DFT results

According to LDA, cubic tungsten trioxide (remark: doubtful) has a lattice parameter a of 3.764 Å. Experimentally, it has a = 3.772 Å (powder).

At the PBEsol level, tetragonal Fe₂CoPd (space group P4/mmm) shows a lattice parameter a of 2.702 Å, a c-axis length of 6.689 Å, a mass density of 9.422 g/cm^3, a mean nearest-neighbour (NN) spacing of 2.486 Å, a shortest Co–neighbor distance in the first coordination shell of 2.431 Å and a largest Co–ligand distance in the first coordination shell of 2.702 Å.

At the r2SCAN level, cubic indium germanate shows a lattice parameter a of 9.755 Å, a mass density of 6.969 g/cm^3, a mean nearest-neighbour (NN) spacing of 1.949 Å, a shortest In–neighbor distance in the first coordination shell of 2.112 Å and a largest In–ligand distance in the first coordination shell of 2.112 Å.

According to r2SCAN, orthorhombic LaYPt₄Si₄ (space group Cmmm) (-1% axial strain in the [100] direction) has a lattice parameter a of 5.993 Å, a cell parameter along the b axis of 9.962 Å, a c-axis length of 6.084 Å, a mass density of 10.24 g/cm^3, a mean nearest-neighbour (NN) spacing of 2.583 Å and a shortest Pt–neighbor distance in the first coordination shell of 2.403 Å.

At the PBE level, CuPt-type In₀.₅Ga₀.₅As shows a lattice parameter a of 4.223 Å, a c-axis length of 20.74 Å, a mass density of 5.200 g/cm^3, a mean nearest-neighbour (NN) spacing of 2.539 Å, a shortest In–neighbor distance in the first coordination shell of 2.627 Å and a largest In–ligand distance in the first coordination shell of 2.676 Å.

According to r2SCAN, Zn3V2O8 (space group Cmce) (+1.6% biaxial strain in the (100) plane) has a lattice parameter a of 5.969 Å, a cell parameter along the b axis of 11.75 Å, a c-axis length of 8.390 Å, a mass density of 4.809 g/cm^3, a mean nearest-neighbour (NN) spacing of 1.801 Å and a shortest O–neighbor distance in the first coordination shell of 1.704 Å. As measured, Zn3V2O8 (Cmce) has a = 6.088, b = 11.489, c = 8.28 Å (single crystal, single-crystal X-ray diffraction, on the paper's own axes). As measured, unstrained Zn3V2O8 (Cmce) has a density of 5000 kg/m³.

At the PBE level, trigonal Pb₂HgSe₃ (space group P3̄m1) (at p = 6 GPa) shows a lattice parameter a of 4.195 Å, a c-axis length of 10.01 Å, a mass density of 9.275 g/cm^3, a mean nearest-neighbour (NN) spacing of 2.918 Å, a shortest Se–neighbor distance in the first coordination shell of 2.849 Å and a largest Se–ligand distance in the first coordination shell of 2.991 Å.

At the rev-vdW-DF2 level, WMo3Te8 (space group Pmm2) (+2% biaxial strain in the (010) plane) shows a lattice parameter a of 3.617 Å, a cell parameter along the b axis of 14.02 Å, a c-axis length of 6.264 Å, a mass density of 7.805 g/cm^3, a mean nearest-neighbour (NN) spacing of 2.748 Å and a shortest Te–neighbor distance in the first coordination shell of 2.747 Å.

According to rev-vdW-DF2, CdSn3O4 (space group Cm) has a lattice parameter a of 5.148 Å, a cell parameter along the b axis of 4.570 Å, a c-axis length of 11.40 Å, a mass density of 6.692 g/cm^3, a mean nearest-neighbour (NN) spacing of 2.160 Å and a β angle of the conventional unit cell of 99.88 deg.

At the PBE level, rhombohedral LaYAlGaO₆ (space group R3) (+1.5% isotropic strain within the (0001) plane) shows a lattice parameter a of 5.538 Å, a c-axis length of 13.11 Å, a mass density of 6.014 g/cm^3, a mean nearest-neighbour (NN) spacing of 2.029 Å, a shortest La–neighbor distance in the first coordination shell of 2.401 Å and a largest La–ligand distance in the first coordination shell of 2.401 Å.

According to r2SCAN, WMo6C7 (space group P-6m2) (-0.8% biaxial strain in the (11-20) plane) has a lattice parameter a of 2.901 Å, a c-axis length of 19.61 Å, a mass density of 9.736 g/cm^3, a mean nearest-neighbour (NN) spacing of 2.183 Å, a shortest C–neighbor distance in the first coordination shell of 2.181 Å and a largest C–ligand distance in the first coordination shell of 2.193 Å.

At the PBEsol level, MnZnSe2 (space group P3m1) (-1.6% biaxial strain in the (11-20) plane) shows a lattice parameter a of 4.012 Å, a c-axis length of 6.535 Å, a mass density of 4.986 g/cm^3, a mean nearest-neighbour (NN) spacing of 2.446 Å, a shortest Se–neighbor distance in the first coordination shell of 2.428 Å and a largest Se–ligand distance in the first coordination shell of 2.491 Å. Experiment gives unstrained Zn0.5Mn0.5Se (alloy, wurtzite, P63mc) a density of 4.7869 g/cm³ (X-ray density, X-ray diffraction).

According to r2SCAN, triclinic ordered Hf₀.₇₅Zr₀.₂₅O₂ (space group P1) has a lattice parameter a of 5.026 Å, a cell parameter along the b axis of 5.053 Å, a c-axis length of 5.238 Å, a mass density of 9.421 g/cm^3, a mean nearest-neighbour (NN) spacing of 2.057 Å and a shortest Hf–neighbor distance in the first coordination shell of 2.022 Å.

At the PBE+D3(BJ) level, trigonal Al₃B₅N₈ (space group P3m1) shows a lattice parameter a of 2.625 Å, a c-axis length of 26.68 Å, a mass density of 2.576 g/cm^3 and a mean nearest-neighbour (NN) spacing of 1.632 Å.

According to r2SCAN, monoclinic ordered PbS₀.₈₇₅Se₀.₁₂₅ (space group P2/m) has a lattice parameter a of 7.350 Å, a cell parameter along the b axis of 4.243 Å, a c-axis length of 14.07 Å, a mass density of 7.535 g/cm^3, a mean nearest-neighbour (NN) spacing of 2.990 Å and a β angle of the conventional unit cell of 100.0 deg.

At the PBEsol level, tetragonal GeBiSbSe₄ (space group I4̄m2) shows a lattice parameter a of 5.706 Å, a c-axis length of 11.27 Å, a mass density of 6.508 g/cm^3, a mean nearest-neighbour (NN) spacing of 2.794 Å, a shortest Sb–neighbor distance in the first coordination shell of 2.842 Å and a largest Sb–ligand distance in the first coordination shell of 2.855 Å.

According to PBE+U, orthorhombic Rb₃VSi₂O₇ (space group Cmcm) has a lattice parameter a of 5.723 Å, a cell parameter along the b axis of 9.860 Å and a c-axis length of 13.64 Å.

According to PBE, trigonal Au₇Ag₃Sn₂Bi₃ (space group P3m1) (at p = 3 GPa) has a lattice parameter a of 4.594 Å, a c-axis length of 18.80 Å, a mass density of 12.40 g/cm^3, a mean nearest-neighbour (NN) spacing of 2.836 Å, a shortest Sn–neighbor distance in the first coordination shell of 2.801 Å and a largest Sn–ligand distance in the first coordination shell of 3.277 Å.

According to PBE, orthorhombic ZrGe₃O₈ (space group C222) (+1% isotropic strain within the (001) plane) has a lattice parameter a of 5.451 Å, a cell parameter along the b axis of 9.804 Å, a c-axis length of 5.359 Å, a mass density of 5.069 g/cm^3, a mean nearest-neighbour (NN) spacing of 1.935 Å and a shortest Ge–neighbor distance in the first coordination shell of 1.900 Å.

According to PBEsol, NiAgCu2 (space group R3m) has a lattice parameter a of 2.627 Å, a c-axis length of 25.16 Å, a mass density of 9.730 g/cm^3 and a mean nearest-neighbour (NN) spacing of 2.513 Å.

At the PBE+D3(BJ) level, hexagonal zinc germanium nitride (ZnGeN₂) (space group P6̄m2) (at p = 1.5 GPa) shows a lattice parameter a of 3.293 Å, a mass density of 5.579 g/cm^3, a mean nearest-neighbour (NN) spacing of 1.901 Å, a shortest Ge–neighbor distance in the first coordination shell of 1.901 Å, a largest Ge–ligand distance in the first coordination shell of 1.901 Å and a relative volume variation of -2.563 %.

At the PBEsol level, tetragonal BST50 (BaSrTi₂O₆) (space group P4/mmm) (+1.5% axial strain in the [001] direction) shows a lattice parameter a of 3.927 Å, a c-axis length of 7.995 Å, a mass density of 5.611 g/cm^3, a mean nearest-neighbour (NN) spacing of 2.129 Å, a shortest Ba–neighbor distance in the first coordination shell of 2.777 Å and a largest Ba–ligand distance in the first coordination shell of 2.851 Å.

According to PBEsol, WMo5N6 (space group C2/m) (-2% uniaxial strain along [010]) has a lattice parameter a of 14.80 Å, a cell parameter along the b axis of 2.770 Å, a c-axis length of 5.681 Å, a mass density of 10.65 g/cm^3, a mean nearest-neighbour (NN) spacing of 2.148 Å and a shortest W–neighbor distance in the first coordination shell of 2.144 Å.

According to PBEsol, trigonal CoPtNi (space group P3m1) (+1.5% axial strain in the [112̄0] direction) has a lattice parameter a of 2.617 Å, a c-axis length of 6.190 Å, a mass density of 14.01 g/cm^3, a mean nearest-neighbour (NN) spacing of 2.480 Å, a shortest Ni–neighbor distance in the first coordination shell of 2.412 Å and a largest Ni–ligand distance in the first coordination shell of 2.657 Å.